When TiSe [P6_3/mmc] (uniaxially strained by +1% along [0001], zero transverse strain) is calculated with PET-OMAD-S (machine-learned potential), the wavenumber of the lowest-lying optical phonon at the Brillouin zone centre (negative if imaginary) is 173.4 cm⁻¹.
We ran r²SCAN on Ta2SrK2O7 [I4/mmm] (pressure: 9 GPa) and found that its total (electronic + ionic) dielectric constant is 28.
We ran HSE on tolovkite (IrSbS) [P2_13] and found that its calculated band gap is 2.2 eV.
We ran PET-OMAD-S (machine-learned potential) on ordered In0.5Al0.5P0.25Sb0.75 [P-4m2] and found that its polycrystalline shear modulus in the Voigt-Reuss-Hill approximation is 26.09 GPa, its modulus of elasticity (Hill average) is 66.63 GPa, its elastic tensor component C11 is 90.73 GPa, its elastic tensor component C12 is 20.84 GPa, its elastic tensor component C13 is 37.81 GPa and its elastic tensor component C33 is 73.58 GPa.
In the lab, EuPo (Fm-3m) shows a volume of 37.93 Å³/atom (diffraction). When EuPo [Fm-3m] is calculated with HSE, the atomic volume is 39 A^3/atom.
When LiInP [P-3m1] is calculated with MS2 (remark: doubtful: it includes the strain energy of another functional's geometry), the heat of formation is -0.5 eV/atom.
When AgPtMg6 [I4/mmm] is calculated with r2SCAN+rVV10, the electronic density of states near the Fermi level (within about 0.2 eV) is 0.262 states/eV per atom.
We ran PET-OMat-S (machine-learned potential) on Pd7V [Fm-3m] and found that its vL (polycrystal) is 5.056 km/s, its S-wave velocity of the polycrystalline material is 2.481 km/s and its Debye temperature from elastic wave velocities is 335.9 K.
When Mg4GeTe3S2 [Cm] is calculated with GGA-PBEsol, the electron band mass is 0.32 m_0.
We ran r²SCAN on AuSbO4 [C2/c] and found that its polycrystalline shear modulus in the Voigt-Reuss-Hill approximation is 24.32 GPa, its modulus of elasticity (Hill average) is 61.02 GPa, its VRH Poisson's ratio is 0.254, its vL (polycrystal) is 3.390 km/s and its S-wave velocity of the polycrystalline material is 1.946 km/s.
We ran DFT-LDA on InGa5TlSb7 [R3m] and found that its atomic volume is 30 A^3/atom.
Measurements on PtO2 (P-3m1) find a band gap of 1.3 eV (film, optical). When alpha-PtO2 [P6_3mc] (+2% biaxial strain parallel to (0001)) is calculated with evGW@r2SCAN, the calculated band gap is 2.8 eV.